With LDA, we obtain for an isolated sheet of monoclinic S3 Se1 Sn1 Ta1 (Pm, #6) (N = 2 layers) (remark: doubtful) a work function of 5.6 eV.
When the (110) surface of Pt (Fm-3m) is measured, the work function is 5.4 eV ((110) face). Calculations on the (110) facet of platinum (20.8 Å thick) with r2SCAN+rVV10 yield a work function of 5.3 eV.
With PBE+D3(BJ), we obtain for an isolated sheet of CdI2-type platinum diselenide (N = 3 layers) a work function of 4.7 eV.
With PBE, we obtain for a (010)-oriented film of indium antimonide (approximately 9 Å thick, with As on the outermost Sb sites) a work function of 4.3 eV.
With r2SCAN, we obtain for the (110) facet of tetragonal Au4 Ti1 (I4/m, #87) (9.1 Å thick) a work function of 4.9 eV.
Calculations on a (111) film of MgCd3 (about 10 Å thick) with PBEsol+SOC yield a work function of 4.0 eV.
Calculations on the (101) facet of tetragonal Mo1 Ni1 (P4/mmm, #123) (12.8 Å thick) with vdW-DF-cx yield a work function of 4.7 eV.
Calculations on the (010) facet of orthorhombic Ge1 Ni2 Si1 (Pmc21, #26) (16.9 Å thick) with PBE yield a work function of 4.5 eV.
With PBEsol, we obtain for the (11-20) facet of rhombohedral iron palladium (R-3m, #166) (6.7 Å thick) a work function of 4.5 eV.
With RPBE, we obtain for the (100) facet of tetragonal indium bismuthide (P4/nmm, #129) (14.7 Å thick) a work function of 3.6 eV.
As measured, Zr (α, P63/mmc) has a work function of 4.05 eV. With r2SCAN, we obtain for the (10-10) surface of α-Zr (P63/mmc) (5.5 Å film) a work function of 4.4 eV.
With LDA, we obtain for the point defect In_W in a sheet of tungsten ditelluride (14.3% In substitution) a work function of 4.9 eV.
Calculations on the (10-10) facet of rhombohedral C1 Hf2 N1 (R-3m, #166) (5.5 Å thick) with PW91 yield a work function of 4.0 eV.
Calculations on the (110) facet of tetragonal Nb1 Ru3 Ta2 (P4/mmm, #123) (4.3 Å thick) with PW91 yield a work function of 4.1 eV.
As measured, CrSi (P213) has a work function of 3.47 eV (298 K). With WC, we obtain for the (001) facet of FeSi-type chromium monosilicide (4.5 Å thick) (remark: doubtful) a work function of 4.6 eV.
Calculations on the (010) facet of monoclinic Ir1 Pt1 Si2 (P21/m, #11) (3.6 Å thick) with PBE yield a work function of 4.7 eV.
With r2SCAN, we obtain for the (100) facet of monoclinic cobalt monogermanide (17.1 Å thick) a work function of 4.5 eV.
Experiment gives CoSi2 (Fm-3m) a work function of 4.77 eV (photoemission in ultrahigh vacuum). With r2SCAN, we obtain for the (111) facet of CaF2-type cobalt disilicide (9.2 Å thick) a work function of 5.3 eV.
Calculations on the (100) facet of orthorhombic Nb1 P2 Ta1 (Imm2, #44) (5.0 Å thick) with PBE yield a work function of 4.4 eV.
Calculations on the (010) facet of orthorhombic Au1 Ni1 Sn8 (C222, #21) (5.7 Å thick) with r2SCAN (remark: doubtful: the k-mesh, or the interpolation on it, may be too coarse) yield a work function of 4.3 eV.
With WC, we obtain for the (110) surface of AuIn4 (Ccce) (5.6 Å film) a work function of 4.2 eV.
With PBEsol, we obtain for the (100) surface of MnFe5 (P2/m) (9.6 Å film) (remark: doubtful) a work function of 4.2 eV.
With PBE, we obtain for the (111) facet of L12 MnNi3 (Pm-3m, #221) (4.1 Å thick) a work function of 4.7 eV.
Calculations on an isolated sheet of tetragonal Cd1 Pt1 Sb3 (I4mm, #107) (N = 2 layers) with LDA (remark: doubtful) yield a work function of 4.5 eV.